r2SCAN+rVV10 predicts that trigonal MgGe2ZrO5 (P3m1, trigonal) has a lattice constant a of 3.206 Å, a density of 4.164 g/cm³, a mean distance to the nearest neighbour of 2.018 Å, a shortest distance from Ge to its first shell of neighbours of 2.045 Å and a longest distance from Ge to its first shell of neighbours of 2.047 Å.
PBE gives tetragonal La2ScGaO6 (lanthanum scandium gallium oxide) (P4/mmm, tetragonal) a density of 6.342 g/cm³, a mean distance to the nearest neighbour of 2.133 Å, a lattice constant a of 4.020 Å, a lattice constant c of 7.914 Å and a mean distance from the Ga site to its 6 nearest neighbours of 1.975 Å.
SCAN gives monoclinic HfTi2SiO8 (C2/m, monoclinic) a hole mass (harmonic mean over directions) of 2.303 m_e.
PBEsol predicts that CrWN2 (P-3m1) (-1% uniaxial strain along [0001]) (remark: doubtful) has a volume of 8.9 Å³ per atom.
PET-OMAD-S (machine-learned potential) gives orthorhombic TiGeSi (Pmc2_1, orthorhombic) a volume of 15.0 Å³ per atom.
PBEsol gives Zr2CN (P4/mmm) (+1.2% shear strain between [110] and [001]) a density of states within about 0.4 eV of the Fermi level of 0.258 states/eV per atom, an energy relative to the unstrained cell of 0.886 meV/atom and a shear stress of 1.937 GPa.
LDA gives rhombohedral Sc3GaO6 (scandium gallium oxide) (R3, rhombohedral) a calculated band gap of 4.10 eV.
PBEsol predicts that rhombohedral ScInO3 (scandium indium oxide) (R32, rhombohedral) (under an applied pressure of 2 GPa) has a change in volume of -1.097 %.
PBE+D3 predicts that tetragonal LaOI (P4/nmm, tetragonal) has a calculated band gap of 3.25 eV. When it is measured, the optical gap is 4.82 eV (powder, diffuse reflectance edge).
LDA gives wurtzite MgTe ((0001) plane strained biaxially by -1%) a volume of 32.0 Å³ per atom. In the lab, unstrained MgTe (P63mc) shows a volume of 33.00 Å³/atom (diffraction).
RPBE gives tetragonal Sr2PbTiO6 (strontium lead titanium oxide) (I4/m, tetragonal) a mean electron mass of 0.40 electron masses.
PET-OMAD-S (machine-learned potential) gives AuIn4 (C2/m) (-1% biaxial strain in the (100) plane) a volume of 23.9 Å³ per atom.
rev-vdW-DF2 predicts that trigonal B2NP (P-3m1, trigonal) has a volume of 7.8 Å³ per atom.
PET-MAD-S 1.6 (machine-learned potential) gives wurtzite GaN an elastic constant C44 of 93.67 GPa, a Poisson's ratio (Hill average) of 0.257, a Vickers hardness (empirical estimate) of 16.53 GPa, a longitudinal speed of sound in a polycrystal of 7.398 km/s, a transverse speed of sound in a polycrystal of 4.231 km/s and an elastic Debye temperature of 622.4 K. As measured, GaN (P63mc) has a C44 of 105 GPa (wurtzite, single crystal, bulk), a Poisson's ratio of 0.18 (single crystal, 298 K), a Knoop hardness of 10.8 GPa (wurtzite, 300 K), a longitudinal speed of sound of 7.8 km/s (from the single-crystal elastic constants), a transverse speed of sound of 4.44 km/s (from the single-crystal elastic constants) and a Debye temperature of 653 K (single crystal, from elastic constants, average of measured single-crystal elastic constants).
r2SCAN predicts that HfTa2MoC4 (R3m) (-1.5% uniaxial strain along [1-100]) has a density of states within about 0.2 eV of the Fermi level of 0.303 states/eV per atom, an energy relative to the unstrained cell of 4.039 meV/atom and a uniaxial stress, positive in tension of -7.723 GPa.
PBEsol predicts that MnP-type PtGe ((001) plane strained biaxially by +0.8%) has a volume of 16.3 Å³ per atom. When unstrained PtGe (Pnma) is measured, the volume is 16.14 Å³/atom (diffraction).
PBEsol+D3 gives monoclinic GaAlP2 (gallium aluminum phosphide) (Cm, monoclinic) (+2.4% [010] uniaxial strain) a hole mass (harmonic mean over directions) of 0.351 m_e.
MACE-MPA-0 (machine-learned potential) gives tetragonal Y-Co-Ga compound Y2CoGa8 (P4/mmm, tetragonal) (-2% [001] uniaxial strain) an energy relative to the unstrained cell of 2.570 meV/atom and a uniaxial stress, positive in tension of -2.276 GPa.
LDA gives trigonal W2Se3Te (P-3m1, trigonal) a mean electron mass of 0.57 electron masses.
r2SCAN gives trigonal Pt-Bi compound PtBi2 (P31m, trigonal) a density of states within about 0.4 eV of the Fermi level of 0.383 states/eV per atom.
MACE-MPA-0 (machine-learned potential) predicts that trigonal Hg3SSeTe (P3m1, trigonal) has a shear modulus (Hill average) of 13.67 GPa, a Young's modulus (Hill average) of 36.72 GPa, an elastic constant C11 of 61.23 GPa, an elastic constant C12 of 29.02 GPa, an elastic constant C13 of 25.29 GPa and an elastic constant C33 of 69.04 GPa.
optB88-vdW gives TiReTe4 (P-6m2) (remark: doubtful: it includes the strain energy of another functional's geometry) an energy of formation of -0.14 eV per atom.
PBEsol gives cubic perovskite BaTiO3 an energy of formation of -3.18 eV per atom. In experiments on BaTiO3 (P4mm), the formation enthalpy is -1660 kJ/mol, or -3.441 eV/atom (298 K, Barin's thermochemical tables).
PBEsol gives monoclinic Hf3Zr3N4O6 (Cm, monoclinic) ([001]–[100] shear strain: +1.5%) an energy relative to the unstrained cell of 0.837 meV/atom and a shear stress of 1.285 GPa.